Al4Eu [No. 139] was studied in GGA-PBEsol (remark: doubtful), where its spin polarization ratio near the Fermi energy equals 29.97 %.
RuCo [No. 166] was studied in DFT-LDA (remark: not the ground state; doubtful), where its spin polarization ratio near the Fermi energy equals 5.91 % and its max. atomic spin moment ms equals 0.490 Bohr magnetons.
Au5Eu [No. 191] was studied in GGA-PBEsol, where its spin polarization ratio near the Fermi energy equals 73.22 % and its max. atomic spin moment ms equals 6.556 Bohr magnetons. Measurements on it find an ordered moment of 7 μB (single crystal, for Eu, 2 K, saturation magnetisation).
TeMoN2Br2 [No. 187] was studied in LAK, where its spin polarization ratio near the Fermi energy equals 2.48 %.
FeRuBi2O6 [No. 146] (biaxially strained by -1.5% in the (0001) plane) was studied in GGA-PBEsol (remark: doubtful), where its spin polarization ratio near the Fermi energy equals 25.86 %.
PdCo [No. 221] was studied in GGA-PBE, where its spin polarization ratio near the Fermi energy equals -88.16 % and its max. atomic spin moment ms equals 1.995 Bohr magnetons. As measured, PdCo (phase not stated) has an ordered moment of 2 μB (for Co, neutron diffraction).
Within vdW-DF, TiSi2C2Sn [P3m1] (at 4 GPa) (remark: doubtful) is found to have a spin polarization ratio near the Fermi energy of 21.66 %.
Within GGA-PBEsol, VTiO4 [No. 7] (biaxially strained by -3% in the (010) plane) (remark: doubtful: the average over energy may be far from the value at the Fermi level itself, and can even change the other way) is found to have a spin polarization ratio near the Fermi energy of 75.52 %.
Within WC, a 2D form of SnVSe4 (remark: doubtful) is found to have a spin polarization ratio near the Fermi energy of 34.82 %.
Within DFT-LDA, Cr4MgS8 [No. 160] (uniaxial strain ε = +3% along [11-20]) is found to have a spin polarization ratio near the Fermi energy of 88.12 % and a max. atomic spin moment ms of 3.068 Bohr magnetons.
Within GGA-PBE, Fe4NiMgO8 [No. 160] is found to have a spin polarization ratio near the Fermi energy of -12.48 % and a max. atomic spin moment ms of 3.853 Bohr magnetons.
Within GGA-PBEsol, RuTiSr2O6 [No. 123] (biaxially strained by -2.25% in the (001) plane) (remark: doubtful) is found to have a spin polarization ratio near the Fermi energy of 23.24 % and a max. atomic spin moment ms of 0.406 Bohr magnetons.
OsMgO3 [No. 148] was studied in GGA-PBE (remark: doubtful), where its spin polarization ratio near the Fermi energy equals 64.29 %.
Within GGA-PBE, La2TiMnS6 [Fm-3m] (remark: doubtful) is found to have a spin polarization ratio near the Fermi energy of -19.62 %.
Within r2SCAN meta-GGA, SnVS3Se [No. 156] is found to have a spin polarization ratio near the Fermi energy of 87.28 % and a max. atomic spin moment ms of 1.338 Bohr magnetons.
Al4AuNdGe2 [No. 166] ((10-10) in-plane biaxial strain of +2%, no out-of-plane cell relaxation) was studied in GGA-PBE, where its spin polarization ratio near the Fermi energy equals 69.02 %, its max. atomic spin moment ms equals 3.402 Bohr magnetons, its energy difference ΔE with respect to the unstrained lattice equals 8.051 meV per atom and its mean in-plane normal stress in the tension-positive convention equals 3.072 GPa.
Within GGA-PBE, VRuLa2O6 [No. 123] is found to have a spin polarization ratio near the Fermi energy of 67.80 %.
Cu3Ni3Co2 [No. 99] was studied in GGA-PBEsol, where its spin polarization ratio near the Fermi energy equals -65.19 % and its max. atomic spin moment ms equals 1.590 Bohr magnetons.
ordered Ni3Ga0.5Al0.5 [No. 123] (under 4.5 GPa) was studied in GGA-PBEsol, where its spin polarization ratio near the Fermi energy equals -37.69 % and its max. atomic spin moment ms equals 0.240 Bohr magnetons.
Within GGA-PBE, Ni3CdO4 [No. 221] (remark: doubtful) is found to have a spin polarization ratio near the Fermi energy of -60.11 % and a max. atomic spin moment ms of 1.662 Bohr magnetons.
CaCu5-type Ni5La (under 16 GPa) was studied in vdW-DF (remark: doubtful: the smearing may have much effect on the result), where its spin polarization ratio near the Fermi energy equals -2.43 % and its max. atomic spin moment ms equals 0.056 Bohr magnetons.
Within AM05, Ag3Co3Fe2 [No. 99] (uniaxial strain ε = +2.4% along [100]) (remark: doubtful) is found to have a spin polarization ratio near the Fermi energy of -52.30 %.
Within GGA-PBE, Ni2Co4Fe3Si3 [No. 164] is found to have a spin polarization ratio near the Fermi energy of -49.78 % and a max. atomic spin moment ms of 2.762 Bohr magnetons.
VW4N5 [No. 87] (under 3 GPa) was studied in GGA-PBE, where its spin polarization ratio near the Fermi energy equals 55.35 %.